Compound  Symmetry  System  Functional  V/N [Å3/atom]  measured
cubic ScB12  -  -  WC  7.7  volume 7.80 Å³/atom (diffraction)
TaPb2  #70  +1% [010] uniaxial strain  DFT (r2SCAN)  24.3  -